Computed values

TaAl3 [#44] by PBE → volume 16.4 Å3/atom [measured: TaAl3 (I4/mmm): volume 15.75 Å³/atom (293 K, diffraction)]
HfZr2SiO8 [#38] by MACE-MPA-0 (machine-learned potential) → volume 11.2 Å3/atom
TiSiC2 [#186], +2% biaxial strain in the (0001) plane, other dimensions held by PBE → lowest optical phonon frequency at Γ (imaginary shown as negative) 109.4 1/cm
LaLuO3 [C2/m] by PBE0@PBE → calculated band-gap energy 6.47 eV [measured: LaLuO3 (perovskite, Pnma): optical gap 5.6 eV]